Simulation summary

rhombohedral ordered HgS0.75Se0.125Te0.125 [No. 160] by DFT-PBEsol → energy of formation -0.2 eV per atom
trigonal Cu3CdZn2O6 (copper cadmium zinc oxide) [No. 156] by MACE-MPA-0 (machine-learned potential) → lowest optical phonon at the zone centre (negative if imaginary) 34.23 cm⁻¹
rutile GeO2, +3.6% [001]/[100] shear strain by DFT-PBEsol (remark: without LO-TO splitting) → top optical phonon 818 cm⁻¹ [observed: unstrained GeO2 (rutile-type, P42/mnm): highest zone-centre phonon = 873 cm⁻¹ (300 K, micro-Raman spectroscopy)]
tetragonal AsSiTe2Zr2 [No. 115] by rVV10 → density of states within about 0.2 eV of the Fermi level 0.271 states/eV per atom
tetragonal Ag2ZnPbTe4 (silver zinc lead telluride) [No. 121], at 1 GPa by DFT (r2SCAN) → lattice constant a 6.333 Å, lattice constant c 12.88 Å, density 6.422 g/cm³, mean distance to the nearest neighbour 2.701 Å, shortest distance from Ag to its first shell of neighbours 2.743 Å, longest distance from Ag to its first shell of neighbours 2.743 Å
orthorhombic AgCNS [No. 58], (001) in-plane biaxial strain of +1.5%, no out-of-plane cell relaxation by hybrid DFT (HSE06) → computed smallest direct gap 3.381 eV, energy relative to the unstrained cell 0.602 meV/atom, mean in-plane stress, positive in tension 0.260 GPa
monoclinic Pb2WO5 (lead tungsten oxide) [No. 15] by DFT (r2SCAN) (remark: doubtful) → hole mass (harmonic mean over directions) 0.778 m_e
trigonal SSeZr [No. 164] by HSE06+D3(BJ) (remark: without LO-TO splitting) → top optical phonon 350 cm⁻¹
orthorhombic Ag2HgS2Se2Si [No. 42] by hybrid DFT (HSE06) (remark: doubtful: it includes the strain energy of another functional's geometry) → energy of formation -0.4 eV per atom
orthorhombic ordered In0.25Ga0.75Sb0.25As0.75 [No. 38] by DFT (r2SCAN) → longest distance from Ga to its first shell of neighbours 2.646 Å
SrCa3Cu [Pm-3m] by DFT (r2SCAN) (remark: doubtful) → density of states within about 0.2 eV of the Fermi level 1.083 states/eV per atom
monoclinic Co-Pt compound CoPt3 [No. 12] by hybrid DFT (HSE06) → lowest optical phonon at the zone centre (negative if imaginary) 86.12 cm⁻¹
orthorhombic Pt-Al compound PtAl7 [No. 69] by hybrid DFT (HSE06) → computed band gap 0.0 eV
cubic Ti-Ag-In compound TiAgIn [No. 216] by DFT-PBEsol → highest zone-centre vibration of the computed cell 223.3 cm⁻¹
orthorhombic Mn-Co-Rh-Sn compound MnCoRhSn [No. 47] by optB88-vdW → density of states within about 0.2 eV of the Fermi level 0.430 states/eV per atom, mean Fermi velocity 2.916 10⁵ m/s, spin polarisation near the Fermi level 22.77 %, largest spin moment on one atom 3.454 μB
tetragonal Mg-Pd-Cu compound Mg4PdCu [No. 97] by DFT (r2SCAN) → energy of formation -0.3 eV per atom